First-principles data

Ti2InC MAX phase (-2.25% uniaxial strain along [0001], other dimensions held) was studied in PET-OMat-S (machine-learned potential), where its lowest zone-center optical phonon frequency (negative if imaginary) equals 68.99 cm^-1.
WRuNi2 (P4/mmm) was studied in HSE06, where its lowest zone-center optical phonon frequency (negative if imaginary) equals 126.2 cm^-1.
Within PBEsol+D3, cubic BaSi2 (+1.5% uniaxial strain along [001]) is found to have a lowest zone-center optical phonon frequency (negative if imaginary) of 56.29 cm^-1.
Within SevenNet-0 (machine-learned potential), CdTiTeO6 (P312) is found to have an atomic volume of 12.9 Å³ per atom.
Within r2SCAN, LuTaO4 (Cmc21) (on the lattice of LaTaO4) is found to have a low-frequency dielectric constant of 33.6. Experiment gives unstrained LuTaO4 (M'-type fergusonite, P2/a, P2/c) a static permittivity of 16.2 (ceramic, 300 K, infrared reflectivity fit).
Within HSE06, Ti6Ga2BC (Fm-3m) is found to have a calculated VBM–CBM gap of 0.00 eV.
cubic Na3Sb (Fm-3m) (+2.25% biaxial strain in the (001) plane) was studied in LDA, where its atomic volume equals 24.6 Å³ per atom. Measurements on unstrained Na3Sb (P63/mmc) find a volume of 29.48 Å³/atom (diffraction).
CdZn4Te5 (R3m) was studied in PBEsol (remark: doubtful), where its low-frequency dielectric constant equals 11.5.
Within PBEsol, Ba2V3O9 (P21) (+1% biaxial strain in the (001) plane, other dimensions held) is found to have a maximum local spin moment of 0.713 Bohr magnetons, a strain energy of 1.222 meV per atom and an average in-plane normal stress (+ tensile, − compressive) of 1.324 GPa.
MgSrRh4 (F-43m) was studied in r2SCAN, where its mass per unit volume equals 8.293 g/cm^3, its average nearest-neighbor distance equals 2.790 Å, its lattice parameter a equals 7.485 Å and its ⟨d_NN⟩ (Sr site, 16-fold coordination) equals 3.139 Å.
Within r2SCAN, CdAgPO4 (I-4) is found to have a mass per unit volume of 4.736 g/cm^3, an average nearest-neighbor distance of 1.751 Å, a lattice parameter a of 5.452 Å, a cell parameter along the c axis of 7.437 Å and a ⟨d_NN⟩ (Cd site, 4-fold coordination) of 2.175 Å.
Ti2S2SeTe (P3m1) was studied in rVV10, where its atomic volume equals 22.2 Å³ per atom.